BaZn3S4 in I-4m2
functional: r2SCAN
calculated electronic band gap: 2.0 eV

Sc<sub>2</sub>SeS<sub>2</sub> in Immm
functional: HSE06
calculated electronic band gap: 2.1 eV

Sr7CaSi4S16 in P1
functional: r2SCAN
calculated electronic band gap: 3.5 eV

Lu<sub>2</sub>YS<sub>4</sub> in Cmmm
functional: PBEsol
calculated electronic band gap: 0.0 eV

sodium gallium hydride in Cmcm
functional: r2SCAN
calculated electronic band gap: 5.3 eV

Na<sub>2</sub>CaZrF<sub>8</sub> in I-4
functional: r2SCAN
calculated electronic band gap: 6.8 eV

Lu<sub>5</sub>Ir<sub>2</sub> in C2/c
functional: r2SCAN+rVV10
calculated electronic band gap: 0.0 eV

Pb2GeCl6 in P21/c
functional: HSE06
calculated electronic band gap: 4.5 eV

Hg3Te2Cl2 in I213
functional: DD-r2SCANH with spin-orbit coupling
calculated electronic band gap: 2.9 eV
observed: band gap 3.0 eV

LaThPbSb in R3m
functional: r2SCAN
calculated electronic band gap: 0.0 eV

CsAuF<sub>3</sub> in I4/mmm
functional: G0W0 with spin-orbit coupling
calculated electronic band gap: 1.6 eV

MgI3(SCN) in Pmn21
functional: HSE06
calculated electronic band gap: 1.5 eV

antifluorite dipotassium oxide
functional: HSE06
calculated electronic band gap: 3.1 eV

AsO in P21/c
functional: r2SCAN
calculated electronic band gap: 0.9 eV

CsAlSi<sub>2</sub>O<sub>6</sub> in C222<sub>1</sub>
functional: r2SCAN
calculated electronic band gap: 5.5 eV

ordered MnSe<sub>0.75</sub>S<sub>0.25</sub> in R-3m
functional: HSE06
calculated electronic band gap: 2.4 eV

CeNCl in P4/nmm
functional: HSE06
calculated electronic band gap: 2.5 eV

BaSrMg<sub>2</sub>Se<sub>4</sub> in Cm
functional: r2SCAN+rVV10
calculated electronic band gap: 2.6 eV

GaGeP in Pmn21
functional: an optimally tuned hybrid with spin-orbit coupling
calculated electronic band gap: 1.5 eV

filled β-cristobalite-type CsTaN2 in Fd-3m
functional: HSE06
calculated electronic band gap: 3.1 eV
observed: band gap 2.2 eV (powder, diffuse reflectance)

B<sub>3</sub>C<sub>2</sub>N<sub>2</sub>F<sub>3</sub> in Amm2
functional: HSE06
calculated electronic band gap: 1.8 eV

ZnGaSiAs<sub>3</sub> in Cm
functional: DD-RSH-CAM with spin-orbit coupling
calculated electronic band gap: 0.9 eV

Li<sub>2</sub>SnSe<sub>3</sub> in Cc
functional: HSE06
calculated electronic band gap: 2.2 eV

NaNb<sub>2</sub>O<sub>4</sub>Br<sub>3</sub> in Cmm2
functional: HSE06
calculated electronic band gap: 1.4 eV